First-principles data

1. monoclinic K2GeSeTe [P21/m, monoclinic]: HISS calculated band gap 1.40 eV
2. SrPbBr3Cl [Pmm2]: DFT-r2SCAN calculated band gap 3.15 eV
3. TaMo2 [Fd-3m]: DFT-HSE06 calculated band gap 0.00 eV
4. GaAlS2Se [Cm], +0.5% biaxial strain in the (100) plane: HSE12 calculated band gap 3.31 eV
5. rhombohedral ordered ZnS0.8Te0.2 [R3m, rhombohedral]: DFT-r2SCAN calculated band gap 0.70 eV
6. tetragonal TaNiCuSi2 [I-4m2, tetragonal]: LAK calculated band gap 0.00 eV
7. wolframite-type InVO4 [P2/c], -1.5% biaxial strain in the (001) plane: DFT-HSE06 calculated band gap 3.03 eV
8. monoclinic CaMg2In2N4 [Cm, monoclinic]: DFT-r2SCAN calculated band gap 1.05 eV
9. rhombohedral TlSrBr3 [R3c, rhombohedral]: HSEsol calculated band gap 4.87 eV
10. orthorhombic ordered Hf0.5Zr0.5O2 [Pmmn, orthorhombic], under +0.75% shear between [010] and [100]: DFT-HSE06 calculated band gap 5.90 eV
11. zincblende aluminum phosphide: r2SCAN+D3(BJ) calculated band gap 1.92 eV [measured: band gap 2.4 eV (zincblende, indirect)]
12. rhombohedral MgSc2SiO6 [R-3, rhombohedral]: RS-DDH calculated band gap 7.30 eV
13. Ag2HgSnS2Se2 [Fmm2]: HISS+SOC calculated band gap 1.06 eV
14. TiFe4Au [F-43m]: TM (remark: doubtful) calculated band gap 0.00 eV
15. orthorhombic K2VBr3F [Immm, orthorhombic], at the lattice parameters of K2VCl3F: DFT-HSE06 calculated band gap 2.93 eV
16. tetragonal AgAuZnGeTe4 [I-4, tetragonal], at the lattice parameters of AgAuCdGeTe4: r2SCAN+D3(BJ) calculated band gap 0.00 eV
17. orthorhombic Ta4Nb4MnFe [Cmmm, orthorhombic], +0.8% uniaxial strain parallel to [010]: r2SCAN+SOC calculated band gap 0.00 eV
18. orthorhombic SrZnGa2Sn [Imm2, orthorhombic]: BLYP calculated band gap 0.00 eV
19. MnP-type nickel monosilicide, +0.75% uniaxial strain parallel to [010]: SOGGA calculated band gap 0.00 eV [measured: unstrained NiSi (Pnma): band gap 0 eV (metallic, no gap)]
20. tetragonal SrRu2GeP [I4mm, tetragonal]: GAM calculated band gap 0.00 eV
21. orthorhombic Rb2Na2TiTe4 [C222, orthorhombic]: HISS calculated band gap 2.27 eV
22. rhombohedral IrAl4 [R-3m, rhombohedral]: PBEsol+SOC calculated band gap 0.00 eV
23. tetragonal ordered AuBr0.5I0.5 [P42cm, tetragonal]: evGW@r2SCAN calculated band gap 2.77 eV
24. rhombohedral PbMnF6 [R-3m, rhombohedral]: r2SCAN+rVV10 calculated band gap 2.73 eV
25. cubic cesium hafnium chloride (Cs2HfCl6) [Fm-3m, cubic]: DFT-HSE06 calculated band gap 5.57 eV [measured: optical gap 5.6 eV (powder, photoluminescence excitation maximum of the intrinsic 375 nm emission)]
26. Li2AlGaI8 [C2]: HSEsol calculated band gap 3.74 eV
27. monoclinic Zn2As3Br [C2/c, monoclinic]: DFT-HSE06 calculated band gap 2.00 eV
28. monoclinic Li2TeIBr5 [Cm, monoclinic]: rVV10 calculated band gap 1.78 eV
29. orthorhombic HfZr3C2N2 [Pmmm, orthorhombic], at the lattice parameters of HfTi3C2N2: DFT-HSE06 calculated band gap 0.00 eV
30. Zn3CdAl4As4O4 [P1]: r2SCAN+rVV10 calculated band gap 1.01 eV
31. tetragonal HfZr4Zn [P4/mmm, tetragonal]: optB88-vdW calculated band gap 0.00 eV
32. Pd4CuAuSn4 [C2/m]: DFT-r2SCAN calculated band gap 0.00 eV